Calculated properties

Compound	Space group	Case	Theory	Remark	Result	measured
orthorhombic Br3 Cs1 Cu2	No. 63	1 GPa	HSEsol	-	theoretical E_gap 3.04 eV	Br3 Cs1 Cu2 (Cmcm) at ambient pressure: optical gap = 3.89 eV (powder, photoluminescence excitation peak at room temperature)
D022 TaAl3	I4/mmm	-	DFT-LDA	-	DOS near E_F (about ±0.2 eV) 0.167 states/eV per atom; mean Fermi speed 3.561 10⁵ m/s	-
monoclinic In1 N4 Sc1 Y2	No. 12	-	GGA-PBE	-	shortest N nearest-neighbour distance 2.321 Å; first-shell N bond distance (max.) 2.439 Å	-
rhombohedral ordered Cd0.5Hg0.5Se	No. 160	-1% (0001) biaxial strain	PBE+D3(BJ)	-	atomic volume 28.8 Å3/atom	-
cubic aluminum arsenide	-	2 GPa	DFT-LDA	-	⟨ε_∞⟩ 9.423	AlAs (sphalerite, F-43m) at ambient pressure: electronic permittivity = 8.16 (extrapolated to high frequency)
rhombohedral ordered EuSe0.5Te0.5	No. 166	+1.6% (0001) biaxial strain	GGA-PBE	-	mean Fermi speed 1.372 10⁵ m/s; maximum local spin moment 6.613 μ_B; strain energy E_s 2.800 meV atom⁻¹; average in-plane stress (tensile positive) 1.037 GPa	-
orthorhombic Al1 As1 Ga1 P1	No. 25	uniaxial strain ε = -0.8% along [010]	GW (G0W0@PBE)	-	theoretical minimum direct band gap 1.998 eV	-
hexagonal N3 Nb1 Ta2	No. 189	-	GGA-PBEsol	-	electronic DOS g(E_F) 0.124 states/eV per atom	-
orthorhombic ordered SnS0.5Se0.5	No. 31	-	r2SCAN+rVV10	-	hole eff. mass (directional harmonic avg.) 0.324 m₀	-
1T-SnSSe	-	2 GPa	GW (G0W0@PBE)	-	theoretical minimum direct band gap 1.769 eV	-
cubic Ga2 Li1 Ni1	No. 225	-	GGA-PBEsol	-	lowest zone-centre optic mode frequency (negative when imaginary) 166.4 cm-1	-
rhombohedral O3 Sc1 Y1	No. 148	-	r²SCAN	-	theoretical E_gap 5.01 eV	O3 Sc1 Y1 (amorphous): band gap = 6.0 eV (film)
hexagonal titanium orthosilicate	No. 186	-	SevenNet-l3i5 (machine-learned potential)	-	E_f -2.91 eV atom⁻¹	-
cubic Mo1 Nb1	No. 221	-	GGA-PBE	doubtful	mean Fermi speed 8.546 10⁵ m/s	-
hexagonal Al7 Ni1	No. 187	+2.25% (0001) biaxial strain	BLYP	-	DOS near E_F (about ±0.2 eV) 0.406 states/eV per atom; strain energy E_s 4.452 meV atom⁻¹; average in-plane stress (tensile positive) 1.659 GPa	-
Bi2As2SeS3Te2	-	sheet	GGA-PBE	doubtful	conduction band minimum below the vacuum level 4.92 eV	-